Calculated properties

We ran r²SCAN on brittle cleavage along a (001) sheet of B solutes occupying Si lattice sites in MoSi₂ (I4/mmm) (C11b-type structure, B coverage 2.44 nm⁻² (1 per 4 in-plane primitive cells), neutral supercell, cut across a 1.33 Å interplanar gap, both faces Si-terminated, B on the post-cleavage relaxed surface) and found that its work function φ (of the face with B) is 4.73 eV.

We ran PBEsol on Co (10-11) (P6₃/mmc) (slab thickness 16.9 Å, relaxed 1×1 surface cell, interlayer spacing at the cut 1.56 Å) and found that its work function φ is 4.98 eV. In the lab, Co (hcp, P63/mmc) shows a work function of 4.92 eV (He I UPS).

When PtSe₂ (0001) (P-3m1) (1T polytype, 21.2 Å slab relaxed in a 1×1 surface cell, cleaved between atomic planes 2.70 Å apart, Se-terminated on both sides) is calculated with r2SCAN+rVV10, the work function φ is 4.87 eV.

When a 2D triangular Ti_10 cluster adsorbed on the (0001) facet of Ti (P6₃/mmc) (non-reconstructed, single atomic layer continuing the substrate stacking, 6×6 surface unit cell, A-step terminated (square microfacets)) is calculated with PBEsol, the work function φ is 3.82 eV.

When HfSi₂ (100) (Cmcm) (C49 structure, axes c < a < b, 16.5 Å slab, relaxed in the 1×1 cell, a cut that shares one atomic plane's atoms between the two sides, with 1 Hf and 1 Si per cell outermost on one side and 1 Hf and 3 Si per cell on the other) is calculated with r²SCAN (remark: r2SCAN probably overstates the clean faces' magnetism), the work function φ (on the side cut with 1 Hf and 1 Si per cell outermost) is 4.60 eV and the work function φ (on the side cut with 1 Hf and 3 Si per cell outermost) is 4.21 eV.

When Al(111) with Mg in a quarter of its top layer is calculated with r2SCAN+rVV10 (remark: the added element's arrangement is assumed), the work function φ is 3.83 eV.

When the (243) surface of TiN (Fm-3m) (unreconstructed, vicinal to N-ended (111), lowest-energy edge termination in PBEsol at midway chemical potentials, whose least coordinated atom is N with 3 neighbours, with 1 fewer N atom per period than the crystal and its terraces would have) is calculated with LDA on rescaled PBEsol geometries (remark: not checked against measurements), the work function φ is 5.37 eV. In the lab, TiN (Fm-3m) shows a work function of 3.75 eV.

When the (11 9 -1) surface plane of Rh (Fm-3m) (vicinal to (110), no surface reconstruction) is calculated with r2SCAN+rVV10 on rescaled PBEsol geometries (remark: not checked against measurements; run without spin, though a magnetic state lies lower), the work function φ is 4.64 eV.